Crystal & Symmetry & Case & Method & Remark & Result & lab value \\
\hline
Au2MgMnN2Pd4 & I4/mmm, No. 139 & - & DFT (PBEsol) & not the ground state & density of states within about 0.2 eV of the Fermi level 0.351 states/eV per atom; spin polarisation near the Fermi level 5.16 %; shear modulus (Hill average) 48.86 GPa; Young's modulus (Hill average) 134.3 GPa; elastic constant C11 229.6 GPa; elastic constant C12 198.0 GPa & - \\
AgCr4NiTe8 & F-43m, No. 216 & - & DFT (LDA) & - & density of states within about 0.4 eV of the Fermi level 0.500 states/eV per atom; spin polarisation near the Fermi level 32.17 %; largest spin moment on one atom 2.724 μB & - \\
EuNi3 & R-3m & - & DFT (PBEsol) & - & bulk modulus 88 GPa & - \\
RbGeO6I & P312 & - & DFT (r2SCAN) & without LO-TO splitting & highest zone-center phonon frequency 714 cm-1 & - \\
AgCuO2 & Pmmm, No. 47 & - & rMS-RPBEl & - & volume 13.3 Å³/atom & AgCuO2 (R-3m): volume = 12.39 Å³/atom (diffraction) \\
Ga2GdSrZn2 & P-3m1, No. 164 & - & HISS & - & volume 22.9 Å³/atom & - \\
TiAl3-type Pt3V & - & +3% biaxial strain in the (100) plane, other dimensions held & hybrid DFT (HSE06) & - & density of states within about 0.2 eV of the Fermi level 0.627 states/eV per atom; spin polarisation near the Fermi level 49.24 %; largest spin moment on one atom 2.054 μB; energy relative to the unstrained cell 37.47 meV/atom; mean in-plane stress, positive in tension 12.47 GPa & unstrained Pt3V (phase not stated): ordered moment = 1 μB (for V, 1.7 K, atomically ordered) \\
AlGa2InP4 & Cm, No. 8 & - & DFT (r2SCAN) & - & density 3.848 g/cm³; mean distance to the nearest neighbour 2.317 Å; lattice constant a 13.31 Å; lattice constant b 3.917 Å; lattice constant c 6.805 Å; β of the conventional cell 99.72 ° & - \\
Ba2LaO6Ta & R-3, No. 148 & - & DFT (r2SCAN) & - & mean electronic relative permittivity 4.312; long-wavelength refractive index (mean over directions) 2.076; birefringence (extraordinary less ordinary index) -0.026 & - \\
AgCuMgSnTe4 & I-4, No. 82 & -1% uniaxial strain along [001] & MACE-MPA-0 (machine-learned potential) & - & lowest optical phonon at the zone centre (negative if imaginary) 38.46 cm⁻¹ & - \\
Cd4Se5Sn & I-4, No. 82 & +3% biaxial strain in the (001) plane, other dimensions held & SG4 & - & calculated band gap 1.23 eV & - \\
Ge2NiPtSi2 & R-3m, No. 166 & +1.2% uniaxial strain along [0001] & MACE-MPA-0 (machine-learned potential) & - & energy relative to the unstrained cell 0.680 meV/atom; uniaxial stress, positive in tension 1.153 GPa & - \\
CGeSi6Sn4 & C2, No. 5 & +2.4% biaxial strain in the (001) plane & hybrid DFT (HSE06) & - & energy relative to the unstrained cell 10.74 meV/atom; mean in-plane stress, positive in tension 3.107 GPa & - \\
MgSiZn & F-43m, No. 216 & on the lattice of MgZnGa & DFT (r2SCAN) & - & lowest optical phonon at the zone centre (negative if imaginary) 218.7 cm⁻¹; electron-phonon coupling constant λ 0.250; electrons' mean free path at 300 K 14.64 nm & - \\
Ca2F2S & P-3m1, No. 164 & +3% shear strain between [0001] and [1-100] & DFT (r2SCAN) & - & calculated smallest direct gap 4.017 eV & - \\
MgPb2S2Se & I4/mmm, No. 139 & - & DFT (r2SCAN) & - & density 6.470 g/cm³; mean distance to the nearest neighbour 2.711 Å; lattice constant a 4.135 Å; lattice constant c 17.46 Å; mean distance from the Mg site to its 6 nearest neighbours 2.801 Å & - \\